formula; space group; system; theory; remark; result; expt.
In3B3P5As; P3m1; +1% uniaxial strain along [0001]; GGA-PBE; -; mean atomic volume 19.0 Å³/atom; -
CaCO3; Pnma; +1.6% biaxial strain in the (001) plane, other dimensions held; LDA; doubtful; hole conductivity effective mass (directional harmonic mean) 2.716 mₑ; -
In2GeHfO7; Cm; +1.5% biaxial strain in the (001) plane; GGA-PBEsol; -; "ΔE vs. the undeformed cell 3.656 meV/atom; average in-plane stress (tensile positive) 2.946 GPa"; -
cobalt platinum silicide CoPt3Si8; Cmmm; -1.5% uniaxial strain along [001]; MACE-MPA-0 (machine-learned potential); -; mean atomic volume 15.5 Å³/atom; -
AlB2-type NbB2; P6/mmm; -; r²SCAN; -; mean atomic volume 9.2 Å³/atom; -
ordered Zr0.25Ti0.75O2; C2/m; at 6 GPa; PET-OMAD-S (machine-learned potential); -; mean atomic volume 10.6 Å³/atom; -
Na5AuO2S; P4/mmm; -0.8% biaxial strain in the (001) plane; PET-OMAD-S (machine-learned potential); -; "ΔE vs. the undeformed cell 0.571 meV/atom; average in-plane stress (tensile positive) -0.599 GPa"; -
ordered W0.5Mo0.5S1.5Te0.5; P3m1; -4.5% biaxial strain in the (0001) plane, other dimensions held; MACE-MPA-0+D3(BJ) (machine-learned potential); -; "ΔE vs. the undeformed cell 77.25 meV/atom; average in-plane stress (tensile positive) -16.19 GPa"; -
In2ScGa2AlN6; Cm; +1% uniaxial strain along [001], other dimensions held; GGA-PBEsol; -; "hole conductivity effective mass (directional harmonic mean) 1.152 mₑ; ΔE vs. the undeformed cell 0.969 meV/atom; uniaxial stress σ (positive in tension) 2.508 GPa"; -
barium aluminum hafnium oxide BaAl2HfO6; P4/mmm; -; GGA-PBE; -; effective mass of electrons 0.54 mₑ; -
ordered GeS0.25Se0.25Te0.5; Cm; -; LDA; -; mean atomic volume 22.8 Å³/atom; -
Cu4Br3Cl; Pm-3m; -; r²SCAN; -; calculated electronic band gap 0.42 eV; -
MnFeCoNi intermetallic; Pmm2; -; GGA-PBEsol; not the ground state; "electronic density of states near the Fermi level (within about 0.2 eV) 1.216 states/eV per atom; average Fermi velocity 2.260 10⁵ m/s; spin polarization ratio near the Fermi energy 31.82 %; largest local magnetic moment (spin contribution) 2.126 Bohr magnetons; unscreened plasma energy averaged over polarisation directions 4.713 eV; direction-averaged ρλ 6.971 10⁻¹⁶ Ω m²"; -
indium lead telluride InPbTe; R-3m; at 4.5 GPa; rev-vdW-DF2; -; ΔV/V -12.49 %; -
delta′-NbN; P6_3/mmc; started as P63/mmc; GGA-PBE; -; mean atomic volume 10.7 Å³/atom; volume = 10.55 Å³/atom (diffraction)
Hf2Zr2C3N; R3m; +0.75% uniaxial strain along [0001]; r²SCAN; -; electronic density of states near the Fermi level (within about 0.2 eV) 0.149 states/eV per atom; -